trigonal tungsten molybdenum nitride (W5MoN6) [P3m1, No. 156] by DFT (LDA) -> N(E) within ~0.4 eV of EF 0.650 states/eV per atom
rhombohedral rubidium indium oxide (RbInO2) [R-3m, No. 166], uniaxial strain ∥ [0001]: +3% by DFT (r2SCAN) -> a 3.336 Å, unit-cell parameter c 19.80 Å, ρ_calc 6.063 g/cc, mean nearest-neighbor separation 2.404 Å, shortest Rb–neighbor distance in the first coordination shell 2.889 Å, maximum first-shell Rb–neighbour separation r_max 2.889 Å
cubic Ta2CrRu intermetallic [Fm-3m, No. 225] by r²SCAN+SOC -> calculated Eg 0.0 eV
monoclinic zinc palladium platinum silicide (Zn2Pd3PtSi4) [C2, No. 5] by DFT (r2SCAN) -> mean Pt–neighbor distance (9 nearest neighbors) 2.605 Å, mean Pd–neighbor distance (9 nearest neighbors) 2.613 Å
orthorhombic magnesium cadmium hafnium oxide (MgCd5HfO8) [Immm, No. 71] by HLE16 -> one-third of the trace of the high-frequency dielectric tensor 3.887, static refractive index n(0) averaged over directions 1.972
tetragonal AsIn4N2P [P-42m, No. 111] by DFT (PBEsol) (remark: metallic, and in good metals electrons carry most of the heat; the lattice part leaves out scattering by electrons, so may be too high) -> minimum optical phonon frequency ω_min at the Γ point (imaginary modes negative) 66.53 cm-1, directionally averaged lattice thermal conductivity κL at 300 K 15.51 W/(m·K), lattice thermal conductivity perpendicular to the c axis at 300 K 16.84 W/(m·K), κL,c(300 K) 12.86 W/(m·K), isotopically pure lattice thermal conductivity κ_pure at 300 K, averaged over x, y and z 15.54 W/(m·K)
rhombohedral AsCaClSr [R3m, No. 160] by hybrid DFT (HSE06) -> calculated Eg (direct) 2.096 eV
orthorhombic ordered Ba0.5Sr0.25Ca0.25 [Imm2, No. 44] by DFT (PBEsol) -> N(E) within ~0.4 eV of EF 1.409 states/eV per atom
rhombohedral ordered Mg0.5Zn0.5Te [R3m, No. 160], under biaxial strain of +1.5% in the (0001) plane by DFT (r2SCAN) -> strain energy 3.462 meV atom⁻¹, average in-plane stress (tensile positive) 1.198 GPa
rhombohedral ordered In0.2Al0.8P [R3m, No. 160] by GFN1-xTB (tight binding) -> minimum optical phonon frequency ω_min at the Γ point (imaginary modes negative) 43.06 cm-1
tetragonal strontium lithium aluminum silicide (Sr2Li3Al4Si) [P-4m2, No. 115] by MACE-MPA-0 (machine-learned potential) -> V/N 22 Å3/atom
orthorhombic ordered Ga0.5Al0.5N [Pmmn, No. 59] by DFT (LDA) -> V/N 9 Å3/atom
tetragonal AlBa2ClO3 [P4/nmm, No. 129] by DFT (r2SCAN) -> calculated Eg 3.6 eV
Sc2ZnIn [P4/mmm], +4.5% shear strain between [100] and [001] by DFT (r2SCAN) (remark: without LO-TO splitting) -> highest Γ-point phonon frequency 230 cm-1
cubic CaHgNi4 intermetallic [F-43m, No. 216] by PBEsol+SOC -> magnetic moment 0.0 μ_B/atom
tetragonal lanthanum aluminum oxide (La3AlO) [P4/mmm, No. 123] by MACE-MPA-0 (machine-learned potential) -> ΔHf -1.3 eV atom⁻¹
tetragonal ZnSc3Ru2 intermetallic [P4/mmm, No. 123] by PBEsol+SOC -> calculated Eg 0.0 eV
tetragonal MoRu2Cu intermetallic [P4/mmm, No. 123] by DFT (PBEsol) -> N(E) within ~0.2 eV of EF 0.706 states/eV per atom, Fermi velocity averaged over the Fermi surface 3.318 10⁵ m/s, polycrystalline shear modulus in the Voigt-Reuss-Hill approximation 78.05 GPa, modulus of elasticity (Hill average) 214.0 GPa, direction-averaged Drude plasma frequency 4.353 eV, ab-plane unscreened plasma frequency 4.815 eV
TaMoGe2Si2 [C2/m] by r²SCAN+SOC -> calculated Eg 0.0 eV
Li4OBr2 [I4/mmm] by hybrid DFT (HSE06) -> calculated Eg (direct) 6.200 eV
Sr2IrPtN2 [Pmmm] by SCAN+rVV10 -> N(E) within ~0.2 eV of EF 0.266 states/eV per atom
triclinic K2P2SSe2Te [P1, No. 1] by DFT (PBEsol) -> one-third of the trace of the high-frequency dielectric tensor 5.440, static refractive index n(0) averaged over directions 2.332
monoclinic Ba4S8SiSn [Pm, No. 6] by DFT (r2SCAN) -> ρ_calc 3.930 g/cc, mean nearest-neighbor separation 2.512 Å, a 6.906 Å, lattice constant b 6.912 Å, unit-cell parameter c 8.908 Å, conventional unit cell angle β 108.8 deg
monoclinic lead(IV) oxide [C2/m, No. 12] by DFT (PBEsol) -> V/N 15 Å3/atom; vs experimental value: PbO2 (P42/mnm): volume 13.88 Å³/atom (diffraction)
orthorhombic ReOs intermetallic [Pmma, No. 51] by DFT (r2SCAN) -> N(E) within ~0.4 eV of EF 0.638 states/eV per atom, polycrystalline shear modulus in the Voigt-Reuss-Hill approximation 247.7 GPa, modulus of elasticity (Hill average) 621.0 GPa, maximum zone-centre vibrational frequency of the computational cell 199.9 cm-1, ΔE_mix vs. P63/mmc Re and P63/mmc Os -103.0 meV atom⁻¹, polycrystalline Poisson's ratio ν (Hill average) 0.253
orthorhombic AuAl intermetallic [Pnma, No. 62] by DFT (r2SCAN) (remark: without LO-TO splitting) -> highest Γ-point phonon frequency 333 cm-1
rhombohedral scandium cadmium bismuth oxide (ScCd2BiO6) [R3, No. 146] by DFT (PBEsol) -> ΔHf -1.7 eV atom⁻¹
rhombohedral SrMgCuGa intermetallic [R3m, No. 160] by DFT (PBEsol) -> C33 42.39 GPa, C44 15.40 GPa, direction-averaged Drude plasma frequency 4.753 eV, ab-plane unscreened plasma frequency 5.352 eV, ωp ∥ c 3.239 eV, ⟨ρλ⟩ (orientational average) 13.88 10⁻¹⁶ Ω m²
CsCl-type GaRh by DFT (r2SCAN) -> N(E) within ~0.2 eV of EF 0.383 states/eV per atom, Fermi velocity averaged over the Fermi surface 4.788 10⁵ m/s
tetragonal ClFH4Rb2Zn2 [I4/mmm, No. 139] by rVV10 -> V/N 16 Å3/atom
cubic RuPt7 intermetallic [Fm-3m, No. 225] by DFT (PBEsol) -> K0 295 GPa
ScCuIn [F-43m] by hybrid DFT (HSE06) (remark: without LO-TO splitting) -> highest Γ-point phonon frequency 212 cm-1